{"formula": "In2Al2AsBi3", "sg": "P3m1, #156", "xc": "r2SCAN", "volume [Å³/atom]": 32.7}
{"formula": "Ta2Mo3", "sg": "I4/mmm", "xc": "HSE06", "volume [Å³/atom]": 16.3}
{"formula": "Pt-Pd compound PtPd2", "sg": "P-3m1, #164", "xc": "optB88-vdW", "volume [Å³/atom]": 15.4}
{"formula": "Hf4N4AtBr3", "sg": "Fmm2, #42", "xc": "r2SCAN+D3(BJ)", "volume [Å³/atom]": 22.4}
{"formula": "Ba2Au3Si (barium gold silicide)", "sg": "Pmm2, #25", "xc": "HSE06", "volume [Å³/atom]": 28.2}
{"formula": "gold (Au)", "sg": "Fm-3m, #225", "case": "+2% [110] uniaxial strain", "xc": "vdW-DF3-opt2", "volume [Å³/atom]": 17.5, "experiment": "unstrained Au (Fm-3m): volume = 16.88 Å³/atom (293 K, diffraction)"}
{"formula": "Pd5PtGe3 (palladium platinum germanide)", "sg": "Amm2, #38", "xc": "LDA", "volume [Å³/atom]": 14.5}
{"formula": "BaO4Br2", "sg": "Ccce, #68", "xc": "BLYP+D3(BJ)", "volume [Å³/atom]": 19.1}
{"formula": "aluminum tetraoxycarbide (Al4CO4)", "sg": "Cmc2_1, #36", "case": "(001) biaxial strain, ε = +0.5%", "xc": "LDA", "volume [Å³/atom]": 12.1, "experiment": "unstrained Al4CO4 (Cmc21): volume = 12.46 Å³/atom (diffraction)"}
{"formula": "Ti-Zn-Sn compound Ti2ZnSn", "sg": "I4/mmm, #139", "xc": "LDA", "volume [Å³/atom]": 16.1}
{"formula": "CoMoN2", "sg": "P63mc", "xc": "LDA", "volume [Å³/atom]": 9.5}
{"formula": "Zr-Ga-Al compound ZrGaAl2", "sg": "I4/mmm, #139", "xc": "PET-OMAD-S (machine-learned potential)", "volume [Å³/atom]": 17.2}
{"formula": "Ba-Sn compound BaSn2", "sg": "P-3m1, #164", "xc": "r2SCAN+rVV10", "volume [Å³/atom]": 35.3, "experiment": "volume = 34.65 Å³/atom (293 K, diffraction)"}
{"formula": "Sc3InO4Cl2Br2", "sg": "Fmm2, #42", "xc": "rVV10", "volume [Å³/atom]": 19.9}
{"formula": "Ti2W2GeSi", "sg": "P4mm, #99", "xc": "LDA", "volume [Å³/atom]": 15.3}
{"formula": "Re4S5Se3", "sg": "P3m1, #156", "xc": "r2SCAN+D3(BJ)", "volume [Å³/atom]": 19.0}